Calculated properties

| Crystal | Symmetry | Case | Method | Remark | Result | experiment |
|---|---|---|---|---|---|---|
| stannite-type CFTSe | - | +1.5% isotropic strain within the (001) plane | HSE03 | - | net magnetization 0.00 Bohr magnetons per atom | - |
| Hf2Ta3C5 | R-3m | - | MACE-MPA-0 (machine-learned potential) | - | volume per atom 11.6 A^3/atom | - |
| trigonal yttrium oxysulfide | - | - | DFT-PBEsol | - | directional harmonic mean hole mass ⟨1/mh*⟩⁻¹ 0.979 m0 | - |
| FeTl2V2O8 | P4bm | - | PBE+U | - | lattice parameter along the a axis 9.075 Å; c 5.676 Å | - |
| SiSn | Cm, No. 8 | +2% isotropic strain within the (001) plane | DFT-PBEsol | doubtful | density of states within about 0.4 eV of the Fermi energy 0.426 states/eV per atom; strain energy 3.304 meV atom⁻¹ | - |
| TiWO5 | Amm2 | - | DFT-PBEsol | - | density of states within about 0.2 eV of the Fermi energy 0.082 states/eV per atom | - |
| WSeS | P-6m2 | -1.2% biaxial strain in the (0001) plane | PBE+D3(BJ) | - | volume per atom 18.2 A^3/atom | - |
| RuRhAl2 | Fm-3m | - | SCAN | - | density of states within about 0.2 eV of the Fermi energy 0.258 states/eV per atom; avg. Fermi velocity vF 9.035 10⁵ m/s | - |
| Mg4CdO5 | R-3m, No. 166 | - | MACE-MPA-0 (machine-learned potential) | - | Hill shear modulus 87.78 GPa; Young's modulus E in the Hill approximation 219.2 GPa; stiffness matrix element C11 272.8 GPa; stiffness matrix element C12 83.34 GPa; stiffness matrix element C13 75.52 GPa; stiffness matrix element C33 293.7 GPa | - |
| NaLiSe2 | P-3m1, No. 164 | - | DFT-PBEsol | doubtful: the gap is so narrow that the bands may be inverted | conduction-band effective mass 0.19 m0 | - |
| MgCdSTe | R3m, No. 160 | - | DFT-PBE | - | computed energy gap 0.76 eV | - |
| GaAlAsSb | R3m, No. 160 | +1% isotropic strain within the (0001) plane | DFT-PBE | without LO-TO splitting | ω_max(Γ) 309 1/cm | - |
| ZnSiP2 | P3m1 | - | PET-OMAD-S (machine-learned potential) | doubtful: it includes the strain energy of another functional's geometry | enthalpy of formation -0.18 eV atom⁻¹ | ZnSiP2 (I-42d): formation enthalpy = -123.9 kJ/mol |
| Ni2InSb | P4/mmm | - | DFT-PBEsol | - | avg. Fermi velocity vF 5.205 10⁵ m/s | - |
| ZnSO4 (zinc sulfate) | F-43m, No. 216 | - | DFT-r2SCAN | - | volume per atom 19.7 A^3/atom | ZnSO4 (Pnma): volume = 11.55 Å³/atom (diffraction) |
| VCl3 (vanadium(III) chloride) | - | two-dimensional structure, biaxially strained in plane by -1.2% | SevenNet-0 (machine-learned potential) | - | strain energy 0.781 meV atom⁻¹; avg. in-plane σ2D (tension > 0) -0.271 N/m | - |